Computed values

| formula | space group | system | method | remark | result | measured |
|---|---|---|---|---|---|---|
| Ge3C2Si | P63/mmc | - | r2SCAN | - | atomic volume 12.9 A^3/atom | - |
| trigonal InGaSb₂ | P3m1 | - | PBEsol | - | lowest q = 0 optical phonon frequency ν_opt (minus sign if imaginary) 30.52 cm^-1 | - |
| In4NP3 | R3m | - | PET-MAD-S 1.6 (machine-learned potential) | - | bulk modulus B_0 75 GPa | - |
| CdHg4Se5 | I-4m2 | - | r2SCAN+D4 | - | calculated band gap E_g 0.00 eV | - |
| Co3Sn2S2 | R-3m | - | SevenNet-0 (machine-learned potential) | - | atomic volume 15.8 A^3/atom | volume 15.54 Å³/atom (diffraction) |
| trigonal PdAgCuSb | P3m1 | - | PBEsol | - | ρ 9.658 g/cm3; mean nearest-neighbour (NN) spacing 2.670 Å; a-axis lattice constant 3.125 Å; c 8.122 Å; ⟨d⟩ from the Sb site to its 12 NNs 2.923 Å | - |
| Fe3Sn | Fm-3m | spins alternating (110) planes | PBEsol | - | density of electronic states g(E) within roughly 0.4 eV on either side of the Fermi level 1.222 states/eV per atom; largest local magnetic moment (spin contribution) 2.435 μB; energy relative to the ferromagnetically initialized state 140.3 meV per Fe atom | Fe3Sn (P63/mmc): ordered moment 2.27 μB (single crystal, for Fe, 2 K, SQUID saturation magnetisation per Fe) |
| orthorhombic NbZr₂TiO₈ | C222 | - | PBEsol | doubtful | density of electronic states g(E) within roughly 0.4 eV on either side of the Fermi level 0.313 states/eV per atom; spin polarization near the Fermi level 29.32 %; largest local magnetic moment (spin contribution) 0.197 μB | - |
| rhombohedral yttrium orthoaluminate | R32 | - | PBE | - | bulk modulus B_0 171 GPa | YAlO3 (GdFeO3-type perovskite, Pnma): bulk modulus 192 GPa (isothermal, from high-pressure compression) |
| tetragonal La₂Ni₂In | P4/mbm | - | r2SCAN | - | density of electronic states g(E) within roughly 0.2 eV on either side of the Fermi level 0.658 states/eV per atom | - |
| trigonal Ga₄N₃As | P3m1 | under uniaxial strain of -3% in the [1-100] direction | PET-MAD-S 1.6 (machine-learned potential) | - | atomic volume 13.5 A^3/atom | - |
| gold | - | - | PBEsol | - | ρ 19.27 g/cm3; mean nearest-neighbour (NN) spacing 2.885 Å; a-axis lattice constant 4.079 Å; ⟨d⟩ from the Au site to its 12 NNs 2.885 Å | density 19.32 g/cm³ (cast), a = 4.08 Å (fcc) |
| monoclinic PbMg₅S₃Se₃ | Cm | at 8 gigapascals | PBEsol | - | calculated minimum direct band gap 1.812 eV | - |
| cubic perovskite lead hafnate | - | at 2 gigapascals | PBE | - | a-axis lattice constant 4.136 Å; ρ 10.18 g/cm3; mean nearest-neighbour (NN) spacing 2.240 Å; shortest O–neighbor distance in the first coordination shell 2.068 Å; longest O bond length in the first coordination shell 2.068 Å; ΔV/V_0 -1.165 % | - |
| monoclinic Sn₃Sb₂Te₆ | C2/m | - | PET-OMAD-S (machine-learned potential) | - | G_Hill 15.87 GPa; VRH Young's modulus 41.85 GPa | - |
| AuBe5-type ZrNi₅ | - | (111) plane strained biaxially by -1.2% | SevenNet-l3i5 (machine-learned potential) | - | atomic volume 12.4 A^3/atom | - |
| cubic sodium disulfide | F-43m | - | PET-OMAD-S (machine-learned potential) | - | total energy with respect to the P-62m structure 818.8 meV atom⁻¹ | - |
| cubic arsenic | Pm-3m | - | PBEsol | - | avg. Fermi velocity v_F 16.83 10⁵ m/s; G_Hill 43.45 GPa; VRH Young's modulus 112.5 GPa; elastic constant C11 216.1 GPa; elastic constant C12 28.71 GPa; elastic constant C44 24.47 GPa | As (R-3m): Young's modulus 39 GPa |
| orthorhombic InCu₃O₂ | Pmma | - | PBE | - | lowest q = 0 optical phonon frequency ν_opt (minus sign if imaginary) 20.84 cm^-1 | - |
| tetragonal PbZrO₂Se | P4/mmm | - | LDA | - | E_f -2.10 eV/atom | - |
| hexagonal lithium nitride | P6/mmm | - | LDA | - | atomic volume 10.8 A^3/atom | volume 11.36 Å³/atom (diffraction) |
| monoclinic MgZnO₂ | Cm | (100) plane strained biaxially by +2% | HSE06+D3(BJ)-ATM | - | calculated band gap E_g 3.68 eV | MgZnO2 (alloy, P63mc): band gap 4.5 eV (film) |
| rhombohedral ScInAl₂O₆ | R32 | R32-type order, 0% pairs of dissimilar atoms | MACE-MPA-0 (machine-learned potential) | - | E_f -2.85 eV/atom | - |
| tetragonal ScInN₂ | P4/mmm | - | PET-OMat-S+D3(BJ) (machine-learned potential) | - | elastic constant C44 121.2 GPa; Hill-averaged Poisson ratio 0.236; longitudinal wave speed c_L in a polycrystal 7.274 km s⁻¹; aggregate shear-wave velocity V_S 4.274 km s⁻¹; Debye temperature from elastic constants 615.7 K | - |
| trigonal Ga₂AlAs₃ | P3m1 | - | LDA | - | hole effective mass (harmonic mean over directions) 0.115 m_0 | - |
| rhombohedral Pb₃Ge₂Se₅ | R-3m | - | LDA | - | atomic volume 24.6 A^3/atom | - |
| Cd2SeTe | R3m | - | PBE | - | total energy with respect to the P3m1 structure -1.09 meV atom⁻¹ | - |
| trigonal Pb₂Sc₂Se₅ | P3m1 | P3m1-type order, 29% pairs of dissimilar atoms | rev-vdW-DF2 | - | atomic volume 26.2 A^3/atom | - |
| tetragonal Hf₂TiN₃ | I4/mmm | - | r2SCAN | doubtful: it includes the strain energy of another functional's geometry | E_f -1.98 eV/atom | - |
| hexagonal tin dioxide | P6₂22 | - | PW91 | - | calculated minimum direct band gap 2.066 eV | SnO2 (rutile, P42/mnm): band gap 3.8 eV (powder, UV-vis-NIR diffuse reflectance) |
| ZnPb2O3 | - | sheet, on the lattice of ZnSn2O3 | PBE | - | E_vac − E_VBM 3.99 eV | - |
| hcp Re | P63/mmc | +3% biaxial strain in the (11-20) plane | PBE | without LO-TO splitting | ω_max(Γ) 108 cm^-1 | - |